DFT results

trigonal In2CS [P3m1, trigonal], +2% (0001) biaxial strain; MACE-MPA-0 (machine-learned potential); strain energy Es 5.790 meV per atom; direction-averaged in-plane stress σip (positive for tension) 2.096 GPa
LaLuAl2O6 [R32]; PBE; formation energy from the elements -3.21 eV/atom
Ti3Cr3S [Cm], +0.8% biaxial strain in the (010) plane; LDA; maximum distance from Ti to its first-shell neighbors 3.092 angstrom; out-of-plane strain normal to (010) -0.717 %
monoclinic HfSSe [C2/m, monoclinic]; PBE+D3(BJ); calculated electronic band gap 0.40 eV
InPN2 [P3m1]; PBEsol; V/N 14.4 Å^3/atom
rock-salt LaN; rev-vdW-DF2; V/N 18.7 Å^3/atom [measured: volume 18.30 Å³/atom (diffraction)]
ScSbSe2Te, sheet, biaxially strained in plane by +2%; WC; strain energy Es 6.506 meV per atom; average in-plane stress (tensile positive) 1.774 N/m
trigonal PdCu7In4 [P-3m1, trigonal], -0.5% strain applied along the [11-20] axis; r2SCAN; D(E) averaged from about 0.4 eV below to about 0.4 eV above EF 0.218 states/eV per atom
tetragonal Cu3SnO [P-4m2, tetragonal]; r2SCAN (remark: doubtful); D(E) averaged from about 0.4 eV below to about 0.4 eV above EF 0.463 states/eV per atom
wurtzite Si0.5Ge0.5, +3% (0001) biaxial strain; LDA; lowest zone-center optical phonon frequency (negative if imaginary) 66.09 1/cm
trigonal Na2InCl3 [P-3m1, trigonal]; PET-OMAD-S (machine-learned potential); C44 16.43 GPa
hexagonal Ge3Hf3N8 [P-6, hexagonal]; HSE06@PBE; calculated direct band gap 2.904 eV
monoclinic ZrPtP2Cl2 [P2/m, monoclinic]; PBE; density ρ 5.509 g/cm^3; average nearest-neighbor distance ⟨dNN⟩ 2.401 angstrom; lattice parameter along the a axis 6.004 angstrom; lattice parameter b 3.908 angstrom; c 6.164 angstrom; β (conventional cell) 119.1 deg
monoclinic Sc4O3S3 [P2/m, monoclinic]; SevenNet-0 (machine-learned potential); V/N 15.8 Å^3/atom
orthorhombic FePtPdNi [Pmmm, orthorhombic], -3% (010) biaxial strain; PBEsol; D(E) averaged from about 0.2 eV below to about 0.2 eV above EF 0.937 states/eV per atom; average band velocity magnitude at EF 3.060 10⁵ m/s; spin polarization near the Fermi level -52.02 %; largest on-site spin moment 3.096 μB; strain energy Es 24.02 meV per atom; direction-averaged in-plane stress σip (positive for tension) -10.22 GPa
Ba3SnO4, sheet, on the lattice of Sr3SnO4; PBE (remark: doubtful); CBM depth below vacuum 2.46 eV